Simulation summary

## YBi2O4Cl in P4/mmm, #123, Sn substituting for Bi (SnBi), sublattice concentration 1/8
GGA-PBE results
net spin magnetic moment per cell: 0.999 Bohr magnetons

## zinc-blende AlP in F-43m, (110) surface, 7.8 Å film
PW91 results
remark: doubtful: it includes the strain energy of another functional's geometry
specific surface energy: 0.93 J m⁻²

## WGeSi in I4mm, #107
optB88-vdW results
electronic DOS in a window of about ±0.4 eV centered on the Fermi energy: 0.209 states/eV per atom

## ZrRu2 in P63/mmc, #194, neutral Zr vacancy (VZr), supercell of 36 atoms, under ruthenium-rich conditions
SevenNet-0 (machine-learned potential) results
defect formation enthalpy ΔHf: 2.08 eV

## (0 1 0) ordered Hf0.5Ti0.5N surface in C2/m, #12, film thickness 9.3 Å
GGA-PBEsol results
mean nearest-neighbour (NN) spacing: 2.081 Å
film thickness t from the outermost nuclear positions: 7.619 Å
shortest interatomic distance: 2.003 Å

## ordered IrCl1.5Br1.5 in Pm, #6, Se substituting for Cl (SeCl) (site 6 of 6), sublattice concentration 1/12
PBE0@PBE results
calculated HOMO-LUMO energy gap ΔEHL: 2.196 eV
net spin magnetic moment per cell: 1 Bohr magnetons
max. atomic spin moment ms: 0.246 Bohr magnetons

## (1 0 0) ordered GaP0.5As0.5 surface in C2/m, #12, film thickness 6.6 Å
GGA-PBE results
mean nearest-neighbour (NN) spacing: 2.364 Å
film thickness t from the outermost nuclear positions: 7.257 Å
shortest interatomic distance: 2.340 Å

## AuCuSn2 in P-3m1, (11-20) surface, 4.2 Å film
GGA-PBEsol results
electronic DOS in a window of about ±0.2 eV centered on the Fermi energy: 0.503 states/eV per atom

## (1 0 0) LiBGeO4 surface in I-4, #82, film thickness 4.6 Å
RPBE results
calculated band gap Eg: 3.85 eV

## ordered Si0.5Ge0.125Sn0.375 in P2, #3, neutral Ge vacancy (VGe), simulation box of 32 atoms
r²SCAN results
average nearest-neighbor outward relaxation at the defect site: -0.289 Å
maximum host-atom displacement: 0.625 Å

## TiAl3O6 in R3, #146, neutral Al vacancy (VAl) (site 3 of 3), 40-site supercell, all Δμ = 0 relative to the elemental phases
SevenNet-0 (machine-learned potential) results
defect formation enthalpy ΔHf: 0.30 eV

## Cu2O in Pn-3m
GLLB-SC results
calculated direct gap Eg,dir: 0.972 eV
expt.: band gap 2.17 eV

## (11-20) NaSbSSe surface in R3m, #160, film thickness 8.1 Å
HSE06@PBE results
ionization potential: 4.90 eV

## Zr3Al, film with its surfaces parallel to the (111) planes, ~8 Å thick, outermost Al replaced by Mg
PBE+rVV10L results
electronic DOS in a window of about ±0.2 eV centered on the Fermi energy: 1.576 states/eV per atom

## (1 0 0) SnP surface in I4mm, #107, film thickness 7.7 Å
GGA-PBE results
remark: doubtful
electronic DOS in a window of about ±0.2 eV centered on the Fermi energy: 0.387 states/eV per atom

## KFeSe2 in C2/c, #15, neutral Fe vacancy (VFe), 32-site supercell, all Δμ = 0 relative to the elemental phases
MACE-MPA-0 (machine-learned potential) results
remark: doubtful: it relaxed to a cell whose proportions differ from the given one's by over 8%
defect formation enthalpy ΔHf: 1.29 eV

## post-perovskite CaRhO3, N substituting for O (NO) (4-fold site), 16.7% N-doped
GGA-PBEsol results
electronic DOS in a window of about ±0.4 eV centered on the Fermi energy: 0.352 states/eV per atom
net spin magnetic moment per cell: 0.000 Bohr magnetons
max. atomic spin moment ms: 0.000 Bohr magnetons

## (0 0 1) fcc Pd surface, film thickness 7.8 Å
BLYP results
remark: doubtful: it includes the strain energy of another functional's geometry
specific surface energy: 0.96 J m⁻²
expt.: Pd (fcc, Fm-3m): mean surface energy 2.1 J/m²

## MgAs2O6 in P42/mnm, (100) surface, 4.5 Å film
GGA-PBEsol results
EA: 5.89 eV

## ordered In0.5Ga0.5Sb in P3m1, #156
GGA-PBEsol results
remark: without LO-TO splitting
highest Γ-point phonon frequency: 205 1/cm

## WSSe in Imm2, #44, 2D sheet, 2 monolayers
PBE+D3(BJ) results
energy of cleavage: 0.59 J m⁻²

## (11-20) alpha-NaFeO2-type KBiS2 surface, film thickness 8.3 Å
HSE06@PBE results
calculated direct gap Eg,dir: 2.747 eV
expt.: bulk KBiS2 (alloy, Fm-3m): band gap 1.23 eV (diffuse reflectance)

## beta-GaSe in P63/mmc, #194, 2D sheet, 2 monolayers
PBEsol+D3(BJ) results
calculated direct gap Eg,dir: 1.713 eV
expt.: bulk GaSe (P63/mmc): smallest direct gap 1.97 eV (powder, diffuse reflectance)

## CrF3 in R-3c, O substituting for F, 1 in 24
vdW-DF2 results
calculated HOMO-LUMO energy gap ΔEHL: 0.479 eV

## NiRuSi4 in P4/mmm
r²SCAN results
remark: doubtful: it includes the strain energy of another functional's geometry
alloy formation enthalpy from the Fm-3m parent compounds NiSi2 and RuSi2: -62.92 meV/atom

## SbAs in R3m
AM05 results
atomic volume: 26.0 Å³ per atom
expt.: SbAs (R-3m): volume 25.35 Å³/atom (diffraction)

## (0 1 0) Cu3In2AlO6 surface in C2/m, #12, film thickness 9.6 Å
MACE-MPA-0 (machine-learned potential) results
specific surface energy: 0.99 J m⁻²

## ordered W0.5Mo0.5N in P3m1, #156, neutral N vacancy (VN) (next to 3 Mo and 1 W), simulation box of 36 atoms
GGA-PBEsol results
electronic DOS in a window of about ±0.4 eV centered on the Fermi energy: 0.665 states/eV per atom

## (1 1 0) VN surface in F-43m, #216, film thickness 13.8 Å
LDA results
electronic DOS in a window of about ±0.2 eV centered on the Fermi energy: 0.811 states/eV per atom

## ZrPtS2Se2, I substituting for S (next to 1 Pt and 2 Zr) in a sheet, 8.33% I
r²SCAN results
geometric thickness (center to center of the outermost atoms): 4.201 Å
average distance from the impurity site to the 3 nearest atoms: 3.148 Å
change in the in-plane area per atom: -0.285 %

## ordered Ge2.5Si0.5N4 in I-4, #82, In substituting for Ge (InGe) (site 2 of 2), sublattice concentration 1/10
GGA-PBEsol results
net spin magnetic moment per cell: 0.999 Bohr magnetons
max. atomic spin moment ms: 0.116 Bohr magnetons

## L12 FeNi3 in Pm-3m, neutral Ni vacancy, 32-atom cell, Ni-rich
GGA-PBEsol results
defect formation enthalpy ΔHf: 1.87 eV